How well do first-principles methods describe C34H54S2 (P-1)?

Volume
- calculated, rVV10: 8.011 Å³/atom
- calculated, HSE06+D3: 8.189 Å³/atom
- lab: 8.61 Å³/atom (200 K, diffraction)